DFT results

cassiterite (stannic oxide), applied [001]–[110] shear of +3.6% by PBEsol (remark: without LO-TO splitting) → highest zone-center phonon 734 cm⁻¹; vs lab value: unstrained SnO2 (rutile, P42/mnm): highest zone-centre phonon = 779.5 cm⁻¹ (powder, 80 K, Raman spectroscopy)